Calculated properties

Formula	Space group	experimental value	Theory	Result
potassium metaplumbate	Pnma	K2PbO3 (P63/mcm): volume = 15.87 Å³/atom (diffraction)	r²SCAN	volume per atom 18 A^3/atom
Sr2Pt	Pa-3	-	GGA-PBE	E_form -0.6 eV atom⁻¹
NeVOF2	P4mm	-	r²SCAN	volume per atom 11 A^3/atom
BeB2O4	Cmc2_1	-	r²SCAN	crystallographic density Dx 3.26 g/cc; cohesive energy 6.53 eV atom⁻¹
ScIr2Ga	Fm-3m	-	GGA-PBE	volume per atom 15 A^3/atom
K3Na2Mn5O10	C2/m	-	r2SCAN+U+rVV10	magnetization M 0.0 μ_B/atom
V2FeB6	R-3m	-	r²SCAN	crystallographic density Dx 5.24 g/cc; energy relative to competing phases 63 meV/atom; cohesive energy 6.20 eV atom⁻¹; DOS at the Fermi level 0.24 per eV per atom
TlAg4CuSe3	C2/m	-	r²SCAN	magnetization M 0.0 μ_B/atom
CsTaS3	P2_12_12_1	-	r2SCAN with spin-orbit coupling	overall weight of one spin axis in the CB-edge spin texture with the r2SCAN meta-GGA 91 %; valley splitting at the valence band maximum (r2SCAN) 0.000 meV
Ba2Be2HfO6	Immm	-	r²SCAN	crystallographic density Dx 6.90 g/cc; energy relative to competing phases 52 meV/atom; cohesive energy 6.40 eV atom⁻¹
cubic cesium trichlorogermanate	-	-	r2SCAN+rVV10	E_form -1.6 eV atom⁻¹
Zn2SiTe4	I-4	-	HSEsol	magnetization M 0.0 μ_B/atom